Simulation summary

In the lab, unstrained FePt3 (Pm-3m) shows a volume of 14.42 Å³/atom (diffraction). FePt3 in I4/mmm (-1.5% biaxial strain in the (001) plane) was studied in HSE, where its atomic volume equals 14.6 Å³ per atom.

Experimentally, TaBiBa2O6 (R-3) has a band gap of 3.2 eV (film, 40 nm, optical absorption). Within evGW0@PBEsol, rhombohedral TaBiBa$_{2}$O$_{6}$ (under 4 GPa pressure) is found to have a calculated direct gap E$_{g}$,dir of 3.639 eV and a median optical transition energy E$_{med}$ of 8.323 eV.

Within PBEsol+DMFT, AlB2-type chromium diboride (+3% biaxial strain in (0001), no Poisson relaxation) is found to have a maximum dynamically screened moment of a d shell in the paramagnetic state of 0.948 Bohr magnetons, a maximum instantaneous local moment of a d shell of 2.098 Bohr magnetons and a quasiparticle mass renormalisation of 2.100.

Within r²SCAN, Al$_{5}$Hf$_{3}$ in Pmmm, #47 (cell parameters taken from Hf$_{3}$Ga$_{5}$) is found to have a DOS within ~0.2 eV of E$_{F}$ of 0.450 states/eV per atom.

Within HSE, Sr2SnH8 in C2/m (+2% biaxial strain in the (001) plane, other dimensions held) is found to have an average nearest-neighbor distance ⟨d$_{NN}$⟩ of 2.063 Å, a min. H–1NN distance of 1.782 Å and a maximum first-shell H–neighbour separation r$_{max}$ of 2.442 Å.

Within DD-PBE0, GaAl4As2Sb3 in I-4m2 (-1.5% biaxial strain in the (001) plane, other dimensions held) is found to have a calculated energy gap of 1.40 eV.

HfZr4Zn5 in P4/mmm (+1.6% uniaxial strain along [100]) was studied in GGA-PBEsol, where its atomic volume equals 17.8 Å³ per atom.

Within r2SCAN+D4, Sb$_{2}$STe$_{2}$ in P2/m, #10 (remark: doubtful: the gap is so narrow that the bands may be inverted) is found to have an orientationally averaged effective hole mass (harmonic average) of 0.200 m_e.

Within SevenNet-l3i5 (machine-learned potential), NbGdSe$_{4}$ in C2/c, #15 is found to have a G$_{H}$ of 18.18 GPa, a Hill-averaged Young's modulus of 49.31 GPa, a Poisson's ratio (Hill) of 0.356, a longitudinal sound speed in the polycrystalline material of 3.647 km s⁻¹, a transverse wave speed c$_{T}$ in a polycrystalline solid of 1.725 km s⁻¹ and a θ$_{D}$ from elastic constants of 196.0 K.

C8H7BrO2 in P-1 (+2% biaxial strain in the (001) plane, other dimensions held) was studied in rVV10, where its strain energy equals 0.576 meV/atom and its average in-plane normal stress (+ tensile, − compressive) equals 0.446 GPa.

Within GGA-PBEsol, Cs2BiSbO4 in C2 is found to have a formation energy of -1.46 eV/atom.

Within HSE, SnPt$_{4}$Zr$_{4}$GeSi$_{2}$ in Pm, #6 (uniaxially strained by +1.2% along [001]) is found to have a calculated direct gap E$_{g}$,dir of 1.498 eV, an orientationally averaged effective hole mass (harmonic average) of 0.408 m_e, a strain energy of 1.736 meV/atom and a longitudinal stress in uniaxial tension (+) or compression (−) of 2.356 GPa.

Within r²SCAN, Pt$_{4}$Ta$_{3}$ in I4/mmm, #139 is found to have a DOS within ~0.2 eV of E$_{F}$ of 0.449 states/eV per atom.

CoMo$_{2}$ in I4/mcm, #140 was studied in GGA-PBEsol, where its atomic volume equals 13.6 Å³ per atom.

AuFe$_{4}$Mo in F$\bar{4}$3m, #216 (-1% biaxial strain parallel to (001)) was studied in PBEsol+DMFT, where its maximum dynamically screened moment of a d shell in the paramagnetic state equals 1.118 Bohr magnetons, its maximum instantaneous local moment of a d shell equals 2.053 Bohr magnetons and its quasiparticle mass renormalisation equals 2.639.

Within MACE-MPA-0 (machine-learned potential), Co7In in Fm-3m is found to have a minimum optical phonon frequency ω$_{min}$ at the Γ point (imaginary modes negative) of 24.85 cm⁻¹.